Computed values

Measurements on bulk AlH3 (R-3c) find an optical gap of 3.72 eV (powder, UV-vis diffuse reflectance absorption edge).
Q: What does PBE+D3 give for an AlH<sub>3</sub>(11-20) slab (R-3c, no. 167) (9.0 Å thick layer)?
A: The computed band gap E<sub>g</sub> is 2.0 eV.

Q: What does HSE06@PBE give for a Cd<sub>2</sub>ZnS<sub>2</sub>Se(11-20) slab (P3m1, no. 156) (8.3 Å thick layer)?
A: The computed band gap E<sub>g</sub> is 2.6 eV.

Q: What does r2SCAN+rVV10 give for WMo2 (Fmmm)?
A: The DOS near E<sub>F</sub> (about ±0.2 eV) is 0.520 states/eV per atom and the mean magnitude of the group velocity on the Fermi surface is 7.630 10⁵ m/s.

Task: estimate the HSE06@PBE result for a Ge3SSeTe(010) slab (Cm, No. 8) (thickness t = 4.0 Å).
Answer: electron affinity (EA) 3.9 eV

Task: estimate the PBEsol result for Ta<sub>Zr</sub> in Zr<sub>2</sub>Si (I4/mcm, no. 140) (6.25% Ta doping).
Answer: DOS near E<sub>F</sub> (about ±0.4 eV) 0.530 states/eV per atom

Task: estimate the r2SCAN+rVV10 result for V<sub>Sn</sub><sup>0</sup> in KAu<sub>4</sub>Sn<sub>2</sub> (I4/mcm, no. 140) (relative to the pure elements, supercell of 28 atoms) (remark: doubtful: it includes the strain energy of another functional's geometry).
Answer: formation enthalpy 1.6 eV

Task: estimate the PBE+D3(BJ) result for an isolated sheet of HfSeTe (P3m1, no. 156) (1L).
Answer: cleavage energy E<sub>cl</sub> 0.5 J/m^2

Task: estimate the SevenNet-l3i5 (machine-learned potential) result for P<sub>Se</sub> in rock-salt YSe (Fm-3m, no. 225) (1 of 16 replaced).
Answer: substitution energy -0.3 eV

Q: What does PBE give for Ti<sub>Sb</sub><sup>0</sup> in Ti<sub>4</sub>InC<sub>2</sub>Sb (P-6m2, no. 187) (relative to the pure elements, supercell of 32 atoms)?
A: The formation enthalpy is 0.8 eV.

Task: estimate the PBEsol result for Pd2SiGe (P21) (remark: doubtful: it includes the strain energy of another functional's geometry).
Answer: formation energy per atom -0.4 eV/atom

Task: estimate the PBEsol result for ordered In<sub>0.375</sub>Ga<sub>0.125</sub>Al<sub>0.5</sub> (Pm, no. 6).
Answer: atomic volume 20 Å^3/atom

Q: What does PBE give for Se<sub>P</sub> in Ga<sub>3</sub>PAs<sub>2</sub> (P3m1, no. 156) (1 of 4 replaced)?
A: The a-axis length is 4.061 angstrom, the cell parameter along the c axis is 9.826 angstrom, the average distance from the dopant site to its 4 nearest neighbors is 2.611 angstrom and the relative change in volume per atom is 2.990 %.

Task: estimate the rVV10 result for an isolated sheet of WMoS<sub>2</sub>Te<sub>2</sub> (Cm, no. 8) (2L).
Answer: cleavage energy E<sub>cl</sub> 0.4 J/m^2

Task: estimate the HSE06@PBE result for an isolated sheet of ordered Sn<sub>0.5</sub>Ge<sub>0.5</sub>Se (P2<sub>1</sub>/m, no. 11) (2L).
Answer: computed minimum direct energy gap 1.323 eV

Task: estimate the PET-OMAD-S (machine-learned potential) result for Sb<sub>Se</sub> (next to 1 Mo and 2 W) in TaWMo<sub>2</sub>Se<sub>8</sub> (Pmm2, no. 25) (1 of 16 replaced) (remark: doubtful: it includes the strain energy of another functional's geometry).
Answer: substitution energy 1.6 eV

Experiment gives InN (F-43m) a = 4.98 Å (3C, 298 K) and a density of 6.97 g/cm³ (cubic, X-ray).
Task: estimate the PBE result for InN (F-43m).
Answer: a-axis length 5.049 angstrom, mass density 6.647 g/cm^3, mean NN distance 2.186 angstrom and average distance d<sub>avg</sub> from In to the 4 nearest atoms 2.186 angstrom

Task: estimate the r2SCAN result for RhCo (R-3m).
Answer: total magnetic moment per atom 1.2 μB per atom

Q: What does PBEsol give for Li<sub>2</sub>ClF (P4/mmm, no. 123)?
A: The relative permittivity ε<sub>r</sub> (electronic contribution, averaged over directions) is 2.605, the zero-frequency electronic refractive index (directional average) is 1.614 and the signed birefringence (n<sub>ε</sub> − n<sub>ω</sub>) is -0.039.

Q: What does AM05 give for the (110) surface of FeCo2Ni3 (P4mm) (3.5 Å film)?
A: The computed band gap E<sub>g</sub> is 0.0 eV.

Q: What does LDA give for a neutral O interstitial in beta-Si3N4 (P63/m) (28-atom cell, N-rich) (remark: doubtful: it includes the strain energy of another functional's geometry)?
A: The formation enthalpy is 1.2 eV.

Task: estimate the PBEsol result for Fe substituting for Al (site 3 of 3) in Al5BN6 (R3) (1 in 20).
Answer: a-axis length 5.255 angstrom, cell parameter along the c axis 14.51 angstrom, average distance from the dopant site to its 4 nearest neighbors 1.965 angstrom and relative change in volume per atom 0.307 %

Task: estimate the PBE result for a Ga<sub>2</sub>Al<sub>2</sub>N<sub>3</sub>As(010) slab (Cm, no. 8) (5.1 Å thick layer).
Answer: mean NN distance 1.942 angstrom, film thickness t from the outermost nuclear positions 4.664 angstrom and minimum nearest-neighbour distance 1.806 angstrom

Task: estimate the PET-OMat-S (machine-learned potential) result for Cu<sub>Ru</sub> in FeSi-type RuSi (1 of 32 replaced).
Answer: substitution energy 0.9 eV

Task: estimate the rSCAN result for a K<sub>4</sub>HfCS<sub>6</sub>(010) slab (Imm2, no. 44) (11.3 Å thick layer).
Answer: ionization energy 5.1 eV